1. AuCu3-type In3U: rVV10 (remark: not the ground state) elastic constant C12 42.84 GPa, elastic constant C44 44.92 GPa, largest local spin magnetic moment μ_spin 2.399 Bohr magnetons, νH 0.247, longitudinal wave speed cL in a polycrystal 3.475 km/s, S-wave velocity of the polycrystalline material 2.014 km/s; vs experiment: ordered moment 1 μB (AuCu3 type, for U, neutron diffraction or Mössbauer)
2. GdAu2Mg (Fm-3m): PBEsol elastic constant C12 77.10 GPa, elastic constant C44 13.48 GPa, largest local spin magnetic moment μ_spin 7.000 Bohr magnetons, νH 0.417, longitudinal wave speed cL in a polycrystal 3.098 km/s, S-wave velocity of the polycrystalline material 1.171 km/s
3. SnPtMn (F-43m, #216), cell parameters taken from UPtSn: r2SCAN elastic constant C12 17.50 GPa, elastic constant C44 23.42 GPa, largest local spin magnetic moment μ_spin 4.435 Bohr magnetons, νH 0.212, longitudinal wave speed cL in a polycrystal 2.697 km/s, S-wave velocity of the polycrystalline material 1.631 km/s; vs experiment: unstrained SnPtMn (cubic half-Heusler, F-43m): ordered moment 3.52 μB (for Mn, 2 K, powder neutron diffraction)
4. Al2GaMn (I4/mmm, #139): LDA elastic constant C12 124.4 GPa, elastic constant C13 67.04 GPa, elastic constant C33 255.6 GPa, elastic constant C44 81.40 GPa, largest local spin magnetic moment μ_spin 1.700 Bohr magnetons, magnetocrystalline anisotropy energy (positive for an easy axis) 0.021 meV/atom
5. V2Fe (I4/mmm), on the lattice of V2Ru: PBEsol elastic constant C12 114.5 GPa, elastic constant C13 77.01 GPa, elastic constant C33 250.3 GPa, elastic constant C44 71.96 GPa, largest local spin magnetic moment μ_spin 0.958 Bohr magnetons, νH 0.289
6. MnGe (Pm-3m, #221), cell parameters taken from MnSi: r2SCAN elastic constant C12 295.5 GPa, elastic constant C44 89.43 GPa, largest local spin magnetic moment μ_spin 0.909 Bohr magnetons, νH 0.388, longitudinal wave speed cL in a polycrystal 6.771 km/s, S-wave velocity of the polycrystalline material 2.900 km/s; vs experiment: unstrained MnGe (B20, P213): ordered moment 1.81 μB (for Mn, neutron powder diffraction)
7. cubic GeS (Fm-3m, #225), under 2 GPa pressure: LDA (remark: doubtful) elastic constant C12 9.38 GPa, νH 0.214
8. FeH3 (Pm-3m, #221): r2SCAN elastic constant C12 105.9 GPa, elastic constant C44 128.9 GPa, largest local spin magnetic moment μ_spin 0.819 Bohr magnetons, νH 0.232, longitudinal wave speed cL in a polycrystal 8.685 km/s, S-wave velocity of the polycrystalline material 5.133 km/s
9. GaCu2Mn (Fm-3m, #225), I4/mmm starting geometry: PBEsol elastic constant C12 138.7 GPa, elastic constant C44 103.0 GPa, largest local spin magnetic moment μ_spin 3.391 Bohr magnetons, structural energy difference relative to the Fm-3m form 0.46 meV/atom, νH 0.386
10. TlCoRhTi (F-43m, #216): r2SCAN elastic constant C12 139.5 GPa, elastic constant C44 72.93 GPa, largest local spin magnetic moment μ_spin 1.495 Bohr magnetons, νH 0.351, longitudinal wave speed cL in a polycrystal 4.569 km/s, S-wave velocity of the polycrystalline material 2.187 km/s
11. CrIr3 (Pm-3m): BEEF-vdW elastic constant C12 190.2 GPa, elastic constant C44 252.7 GPa, largest local spin magnetic moment μ_spin 1.869 Bohr magnetons, νH 0.214, longitudinal wave speed cL in a polycrystal 5.537 km/s, S-wave velocity of the polycrystalline material 3.341 km/s
12. Fe2InSi (P4/mmm), on the lattice of Fe2AlSi: PBEsol elastic constant C12 273.6 GPa, elastic constant C13 294.4 GPa, elastic constant C33 542.3 GPa, elastic constant C44 197.1 GPa, largest local spin magnetic moment μ_spin 0.198 Bohr magnetons, νH 0.312
13. PdCoFeMn (I-4m2, #119): PBEsol (remark: not the ground state) elastic constant C12 137.5 GPa, elastic constant C13 155.3 GPa, elastic constant C33 342.4 GPa, elastic constant C44 130.4 GPa, largest local spin magnetic moment μ_spin 2.227 Bohr magnetons, νH 0.279
14. B1 PuSb: LDA elastic constant C12 4.34 GPa, elastic constant C44 15.22 GPa, largest local spin magnetic moment μ_spin 4.780 Bohr magnetons, νH 0.281, longitudinal wave speed cL in a polycrystal 3.290 km/s, S-wave velocity of the polycrystalline material 1.816 km/s; vs experiment: ordered moment 0.63 μB (for Pu)
15. NiMnSb2 (P-3m1, #164): PBEsol (remark: not the ground state) elastic constant C12 64.93 GPa, elastic constant C13 83.51 GPa, elastic constant C33 151.3 GPa, elastic constant C44 75.52 GPa, largest local spin magnetic moment μ_spin 2.774 Bohr magnetons, νH 0.295
16. AlCu2Eu (R-3m, #166): r2SCAN elastic constant C12 50.87 GPa, elastic constant C13 25.13 GPa, elastic constant C33 77.33 GPa, elastic constant C44 17.41 GPa, largest local spin magnetic moment μ_spin 6.849 Bohr magnetons, νH 0.279
17. GaNiPt2 (P4/mmm, #123): r2SCAN elastic constant C12 175.2 GPa, elastic constant C13 178.6 GPa, elastic constant C33 297.3 GPa, elastic constant C44 99.37 GPa, largest local spin magnetic moment μ_spin 0.692 Bohr magnetons, νH 0.319
18. AlCoIrTi (F-43m, #216): PBEsol elastic constant C12 177.1 GPa, elastic constant C44 128.4 GPa, largest local spin magnetic moment μ_spin 0.918 Bohr magnetons, νH 0.308, longitudinal wave speed cL in a polycrystal 5.824 km/s, S-wave velocity of the polycrystalline material 3.070 km/s
19. CoPt3 (Pm-3m): optB88-vdW elastic constant C12 183.7 GPa, elastic constant C44 101.6 GPa, largest local spin magnetic moment μ_spin 1.912 Bohr magnetons, νH 0.337, longitudinal wave speed cL in a polycrystal 4.272 km/s, S-wave velocity of the polycrystalline material 2.118 km/s; vs experiment: C44 102 GPa (L12 ordered (Cu3Au type), single crystal, 300 K, inelastic neutron scattering), ordered moment 1.64 μB (L1_2 ordered, for Co, bulk, chemically ordered, polarized neutron scattering)
20. GaIr2Fe (Fm-3m, #225), under 6 GPa pressure: PBEsol elastic constant C12 253.3 GPa, elastic constant C44 141.7 GPa, largest local spin magnetic moment μ_spin 3.043 Bohr magnetons, νH 0.353, longitudinal wave speed cL in a polycrystal 5.048 km/s, S-wave velocity of the polycrystalline material 2.403 km/s
21. quaternary Heusler CoFeCrGe (F-43m, #216): r2SCAN elastic constant C12 188.4 GPa, elastic constant C44 145.6 GPa, largest local spin magnetic moment μ_spin 2.068 Bohr magnetons, νH 0.350
22. AlCu2Ti (P4/mmm, #123): r2SCAN (remark: doubtful) elastic constant C12 90.33 GPa
23. CdFe2Mn (P4/mmm, #123): PBEsol elastic constant C12 144.4 GPa, elastic constant C13 104.9 GPa, elastic constant C33 188.7 GPa, elastic constant C44 84.31 GPa, largest local spin magnetic moment μ_spin 3.201 Bohr magnetons, magnetocrystalline anisotropy energy (positive for an easy axis) -0.050 meV/atom
24. Fe2Sn (P-3m1): PBEsol elastic constant C12 101.2 GPa, elastic constant C13 96.89 GPa, elastic constant C33 196.2 GPa, elastic constant C44 42.98 GPa, largest local spin magnetic moment μ_spin 2.307 Bohr magnetons, νH 0.388